Computed values

crystal, symmetry, system, functional, calculated direct band gap [eV], lab value
AlBN2, #156, uniaxially strained by +2.4% along [0001], PBE0@PBE, 6.837, -
ZnO, P42/mnm, -, HSE06@PBE, 2.476, "ZnO (P63mc): band gap = 3.37 eV (powder, 10 K, photoluminescence)"
B3Sb2As, #44, -, HSE06@PBE, 1.891, -
WMoO6, Amm2, +1.12% shear strain between [010] and [001], vdW-DF-C09, 1.091, -
Cu2GaAlO4, C2/m, -, GW (G₀W₀@PBEsol), 2.493, -
Y2Sc2Al3N7, #166, +2.4% (0001) biaxial strain, DFT (LDA), 1.302, -
KGe2Br5, I4/mcm, on the lattice of KSn2Br5, HSE06@PBE, 3.111, -
ordered Sn0.5Ge2.5N4, #6, "(001)-plane biaxial strain: -3.6%, cell clamped out of plane", HSEsol, 3.343, -
PbTiO3, #194, same cell size and shape as BaTiO3, DFT-PBE, 2.104, -
C3Si2, R3m, "-3% biaxial strain in the (11-20) plane, other dimensions held", GFN1-xTB (tight binding), 1.006, -
LiLaSn2O6, #225, -, DFT-PBE, 1.401, -
Al3As2Sb, P3m1, -, vdW-DF-cx, 0.729, -
ordered W0.5Mo0.5S0.75Te1.25, #6, -, DFT-r2SCAN, 0.927, -
Mg4HfSnSi2N8, P1, on the lattice of Mg4SnGeSi2N8, DFT-PBE, 3.344, -
B1 CsBr, -, -, GW (G₀W₀@PBE), 6.738, CsBr (Pm-3m): band gap = 7.3 eV
ordered ZnSe0.5Te0.5, #160, -, B3LYP, 1.721, "ZnSe0.5Te0.5 (alloy, F-43m): band gap = 2.3 eV"
ordered Sn0.5Si0.5O2, #65, +1% (010) biaxial strain, HSE06@PBE, 3.767, -
Ta2O5, #65, -, HSE06@PBE, 4.528, "Ta2O5 (Amm2): band gap = 4.0 eV (powder, diffuse reflectance)"
CdI2-type HfS2, -, -, DFT-HSE06, 2.690, -
YAl2N3, Cmc21, +2% uniaxial strain along [010], HSE06@PBE, 3.713, -
CaIn2ZrO6, R32, -, DFT-PBE, 2.671, -
alpha-cristobalite GeO2, -, uniaxially strained by -0.5% along [110], PBE0@PBE, 6.079, "unstrained GeO2 (rutile, P42/mnm): band gap = 4.6 eV (single crystal, spectroscopic ellipsometry)"
ordered InP0.4As0.6, #44, +2% (010) biaxial strain, DFT-r2SCAN, 0.166, "InP0.4As0.6 (alloy, F-43m): band gap = 0.79 eV (film, 77 K, photoluminescence)"
YScAlN3, #13, under 15 GPa, DFT-HSE06, 1.220, -
Y3TaO7, #20, -3% (001) biaxial strain, DFT-PBEsol, 3.595, -
Au2NaClBr2, #156, -, HSE03, 0.830, -
AlB3N4, Imm2, at 1 GPa, PBE0@PBE, 4.819, -
Cu2InAlO4, P-3m1, -, HSEsol, 3.074, -
ordered Ge0.5Si0.5O2, #65, +4.5% [010]/[100] shear strain, rSCAN, 3.411, -
GaPSe4, #82, -, GW (G₀W₀@PBE), 2.940, -
orthorhombic perovskite KNbO3, -, input structure: Amm2 (No. 38), HSE06@PBE, 4.913, -
ordered Cd0.5Zn0.5SiO3, #146, -, PBE+D3(BJ), 3.143, -